crystal; space group; method; energy of formation [eV per atom]; measured
LuCl3; C2/m; r²SCAN+rVV10; -2.62; formation enthalpy = -227.9 kcal/mol (298 K)
Sn3Co3H; P-6m2; DFT-r2SCAN; 0.15; -
BeMgS2; I-42d; DFT-r2SCAN; -1.39; -
Sc5S4; P-3m1; DFT-PBEsol; -1.78; -
MoCrMgO4; P-4m2; r²SCAN+U; -2.42; -
Zn2NBr; Ima2; DFT-r2SCAN; -0.48; -
rock-salt NiH; -; DFT-r2SCAN; -0.01; formation enthalpy = -4.4 kJ/mol
ordered inverse spinel TiMg2O4; -; r²SCAN+rVV10; -3.21; TiMg2O4 (Fd-3m): formation enthalpy = -2163.3 kJ/mol (298 K)
LiAgB2; P3m1; DFT-r2SCAN; 0.15; -
TaCdPbSb; P4/nmm; DFT-r2SCAN; 0.00; -
AgTlSe; Pnma; DFT-HSE06; -0.31; formation enthalpy = -74.3 kJ/mol, or -0.2567 eV/atom (298 K, EMF)
AuNa2Sb; Cmcm; r²SCAN+rVV10; -0.51; -
SmOBr; R-3m; r²SCAN+rVV10; -3.20; SmOBr (P4/nmm): formation enthalpy = -941.3 kJ/mol (with estimated heat capacities, at 298 K, by Knudsen effusion)
NbHfB4; Immm; DFT-r2SCAN; -0.92; -
KRbTeSe2; Cmc2_1; DFT-r2SCAN; -0.97; -
SrTeO3; P2_1/c; DFT-r2SCAN; -2.09; -
Sn2Ni4La; I4/mcm; DFT-r2SCAN; -0.40; -
monoclinic Li2CO3; -; DFT-r2SCAN; -2.02; formation enthalpy = -1215.9 kJ/mol, or -2.1003 eV/atom (298 K)
GaI; Cmcm; r²SCAN+rVV10; -0.30; -
VCdAgO4; Cm; DFT-r2SCAN; -1.71; -
LiSb2; P4/mbm; DFT-r2SCAN; -0.25; -
FeBaO2F; P4/mmm; DFT-r2SCAN; -2.64; -
BePbGeO4; I-4; DFT-HSE06; -1.86; -
NbHS2; P6_3/mmc; r²SCAN+D4; -1.00; -
α-SnCsI3; -; r²SCAN+rVV10; -1.04; -
Na2Sr2Ti4VSi2O16(PO4); C2; DFT-r2SCAN; -3.06; -
NiLaAs; P-6m2; DFT-r2SCAN; -1.16; -
ZnGa2P3H3Se; Cmc21; DFT-r2SCAN; -0.35; -
LiCr2WO6; R3; DFT-r2SCAN; -2.29; -
CdPo; F-43m; r²SCAN+rVV10; -0.30; -
CdSnSeBr2; Cmcm; DFT-r2SCAN; -0.81; -
LuOBr; Pmmn; r²SCAN+D4; -3.15; -